First-principles data

| Compound | Symmetry | Case | Method | Remark | Result | measured |
|---|---|---|---|---|---|---|
| trigonal NiKO<sub>6</sub>I | P312, #149 | +2.4% [0001] uniaxial strain | PBEsol | doubtful: two programs disagree under PBEsol | reflectivity at 589 nm 23.31 %; extinction coefficient κ (λ = 589 nm) 0.863; real refractive index (193 nm) 1.266 | - |
| NbMoW2Ru4Co8 | I4mm | at 7.5 GPa | v2-sregTM | - | DOS near E<sub>F</sub> (about ±0.4 eV) 0.791 states/eV per atom | - |
| Sc3InO | Pm-3m | +1.5% uniaxial strain along [111], other dimensions held | SevenNet-0 (machine-learned potential) | - | E(ε) − E(0) 1.405 meV/atom; uniaxial stress σ (positive in tension) 1.837 GPa | - |
| monoclinic SrSb<sub>4</sub> | P2<sub>1</sub>/c, #14 | - | PBEsol | - | Voigt–Reuss–Hill shear modulus 6.50 GPa; VRH Young's modulus 17.93 GPa; Hill-averaged Poisson ratio 0.380; polycrystalline P-wave velocity 2.595 km s⁻¹; shear sound speed (polycrystalline) 1.143 km s⁻¹ | - |
| lonsdaleite silicon | - | - | LDA | - | volume per atom 19.9 A^3/atom | Si (Fd-3m): volume 20.02 Å³/atom (298 K, diffraction) |
| rhombohedral Tl<sub>2</sub>Ta<sub>3</sub>S<sub>6</sub> | R32, #155 | - | PBEsol | - | mass per unit volume 8.240 g/cc; mean NN distance 2.579 angstrom; length of lattice vector a 5.768 angstrom; cell length c 24.00 angstrom; average distance from the Tl site to its 9 nearest neighbors 3.193 angstrom | - |
| C46H26Br6N8O12 | P-1 | at 1.5 GPa | rVV10 | without LO-TO splitting | highest optical phonon frequency at Γ 3212 cm⁻¹ | - |
| AgCu | P4/mmm | +1% uniaxial strain along [100] | BEEF-vdW | - | DOS near E<sub>F</sub> (about ±0.2 eV) 0.295 states/eV per atom; E(ε) − E(0) 0.341 meV/atom; uniaxial stress σ (positive in tension) 0.652 GPa | - |
| chalcopyrite silver aluminum telluride | - | under biaxial strain of -1.5% in the (100) plane | r2SCAN-L | - | CBM effective mass 0.15 m_0 | - |
| trigonal PtHf<sub>3</sub>Se<sub>8</sub> | P-3m1, #164 | under biaxial strain of -1.5% in the (0001) plane | HSE06+D3(BJ) | - | theoretical minimum direct band gap 1.799 eV | - |
| orthorhombic chromium sulfide bromide | Pmmn, #59 | - | v2-sregTM | - | total magnetic moment per atom 1.00 μ_B/atom | saturation moment per atom 0.9167 μB (orthorhombic layered van der Waals, single crystal, in a saturating field, magnetization) |
| tetragonal CsLi<sub>2</sub>ICl<sub>2</sub> | I-42m, #121 | - | PET-MAD-S 1.6 (machine-learned potential) | - | c<sub>44</sub> 7.74 GPa; Hill-averaged Poisson ratio 0.396; polycrystalline P-wave velocity 2.733 km s⁻¹; shear sound speed (polycrystalline) 1.136 km s⁻¹; θ<sub>D</sub>^el 124.1 K | - |
| orthorhombic carbon dioxide | Pbcn, #60 | at 6 GPa | HISS | - | CBM effective mass 1.02 m_0 | - |
| tetragonal Pd<sub>6</sub>InTe | P4/mmm, #123 | +1% [110] uniaxial strain | optB88-vdW | - | volume per atom 17.2 A^3/atom | - |
| cubic PbCdNaSb | F-43m, #216 | - | vdW-DF3-opt2 | - | formation enthalpy -0.10 eV per atom | - |
| tetragonal La<sub>2</sub>SrS<sub>2</sub>F<sub>4</sub> | I4/mmm, #139 | - | SevenNet-0+D3(BJ) (machine-learned potential) | - | formation enthalpy -3.49 eV per atom | - |